[r²SCAN+rVV10] CuC2N2S2 (space group P-1): density of electronic states g(E) within roughly 0.2 eV on either side of the Fermi level = 0.224 states/eV per atom
[DFT (PBE)] Zr2TaTiSe8, atomically thin sheet (remark: doubtful): density of electronic states g(E) within roughly 0.2 eV on either side of the Fermi level = 0.358 states/eV per atom
[DFT (PBEsol)] antifluorite Mg2Sn (space group Fm-3m): density of electronic states g(E) within roughly 0.2 eV on either side of the Fermi level = 0.080 states/eV per atom, G_VRH = 28.85 GPa, Hill-averaged Young's modulus = 71.03 GPa, elastic stiffness coefficient c11 = 76.80 GPa, elastic stiffness coefficient c12 = 27.62 GPa, elastic stiffness coefficient c44 = 32.10 GPa [observed: shear modulus 34.2 GPa (Voigt average from measured stiffnesses), C11 82 GPa, C12 20.8 GPa (sound velocities), C44 36.6 GPa (sound velocities)]
[DFT (PBEsol)] rhombohedral NiTi3 (space group R-3m): density of electronic states g(E) within roughly 0.2 eV on either side of the Fermi level = 1.302 states/eV per atom, mean Fermi speed = 2.335 10⁵ m/s, directionally averaged bare plasma frequency = 4.024 eV, bare in-plane plasma frequency ω_p,ab = 4.525 eV, intraband plasma frequency ω_p (E ∥ c) = 2.760 eV, product of resistivity and electron mean free path, averaged over directions = 8.345 10⁻¹⁶ Ω m²
[MS2] RuIrO4 (space group Cmmm), -2.4% biaxial strain in the (010) plane: density of electronic states g(E) within roughly 0.2 eV on either side of the Fermi level = 0.414 states/eV per atom
[DFT (r2SCAN)] MnP-type PtGe (space group Pnma): density of electronic states g(E) within roughly 0.2 eV on either side of the Fermi level = 0.237 states/eV per atom
[DFT (PBE)] rock salt TiN (space group Fm-3m), at a pressure of 10 GPa: density of electronic states g(E) within roughly 0.2 eV on either side of the Fermi level = 0.407 states/eV per atom, mean Fermi speed = 7.245 10⁵ m/s
[vdW-DF-C09] tetragonal PbFeCO2 (space group P4/mmm): density of electronic states g(E) within roughly 0.2 eV on either side of the Fermi level = 0.412 states/eV per atom, spin polarisation near the Fermi level = -35.82 %, largest local spin magnetic moment μ_spin = 1.903 μB
[WC] monoclinic Co2Ni2GeSi3 (space group Pm), ε_biax = +0.8% in the (001) plane: density of electronic states g(E) within roughly 0.2 eV on either side of the Fermi level = 0.375 states/eV per atom, strain energy per atom = 1.456 meV atom⁻¹, average in-plane stress (tensile positive) = 2.351 GPa
[DFT (LDA)] CoSBr (space group Pmmn): density of electronic states g(E) within roughly 0.2 eV on either side of the Fermi level = 0.271 states/eV per atom
[DFT (r2SCAN)] Cu2MgHfSe4 (space group P-3m1): density of electronic states g(E) within roughly 0.2 eV on either side of the Fermi level = 0.431 states/eV per atom
[revPBE] orthorhombic NbWO4 (space group Cmmm), +1.6% [010] uniaxial strain: density of electronic states g(E) within roughly 0.2 eV on either side of the Fermi level = 0.485 states/eV per atom
[DFT (PBE)] monoclinic TaVMoSi6 (space group P2): density of electronic states g(E) within roughly 0.2 eV on either side of the Fermi level = 0.405 states/eV per atom
[DFT (PBEsol)] hexagonal HfZrN2 (space group P-6m2), +2.25% (10-10) biaxial strain, out-of-plane dimension fixed: density of electronic states g(E) within roughly 0.2 eV on either side of the Fermi level = 0.281 states/eV per atom, strain energy per atom = 22.91 meV atom⁻¹, average in-plane stress (tensile positive) = 13.57 GPa
[PW91] orthorhombic TaNbAsP (space group Imm2), -2.4% (100) biaxial strain, out-of-plane dimension fixed (remark: doubtful: the k-mesh, or the interpolation on it, may be too coarse): density of electronic states g(E) within roughly 0.2 eV on either side of the Fermi level = 0.137 states/eV per atom
[DFT (PBEsol)] monoclinic Pt2PdNiSi4 (space group Pm), +2.4% (100) biaxial strain, out-of-plane dimension fixed: density of electronic states g(E) within roughly 0.2 eV on either side of the Fermi level = 0.329 states/eV per atom
[TPSS] cubic Cs2CuCoF6 (space group Fm-3m): density of electronic states g(E) within roughly 0.2 eV on either side of the Fermi level = 1.339 states/eV per atom, spin polarisation near the Fermi level = -80.03 %, largest local spin magnetic moment μ_spin = 2.834 μB
[LAK] trigonal GaAlNAs (space group P3m1): density of electronic states g(E) within roughly 0.2 eV on either side of the Fermi level = 0.110 states/eV per atom
[DFT (PBE)] Au2AgIn (space group Pmm2): density of electronic states g(E) within roughly 0.2 eV on either side of the Fermi level = 0.262 states/eV per atom, mean Fermi speed = 11.58 10⁵ m/s
[GFN1-xTB (tight binding)] rhombohedral SnGeC8 (space group R3m): density of electronic states g(E) within roughly 0.2 eV on either side of the Fermi level = 0.390 states/eV per atom, G_VRH = 116.3 GPa, Hill-averaged Young's modulus = 306.7 GPa, elastic stiffness coefficient c11 = 524.1 GPa, elastic stiffness coefficient c12 = 153.7 GPa, elastic stiffness coefficient c13 = 162.2 GPa
[DFT (PBE)] tetragonal Sr2TiMoO6 (space group I4/m): density of electronic states g(E) within roughly 0.2 eV on either side of the Fermi level = 0.338 states/eV per atom, spin polarisation near the Fermi level = 10.72 %
[revPBE] trigonal RuCu (space group P3m1): density of electronic states g(E) within roughly 0.2 eV on either side of the Fermi level = 1.071 states/eV per atom
[rev-vdW-DF2] orthorhombic AuO2 (space group Fmmm): density of electronic states g(E) within roughly 0.2 eV on either side of the Fermi level = 0.798 states/eV per atom, mean Fermi speed = 2.387 10⁵ m/s
[DFT (PBEsol)] NbAl (space group C2/m): density of electronic states g(E) within roughly 0.2 eV on either side of the Fermi level = 0.634 states/eV per atom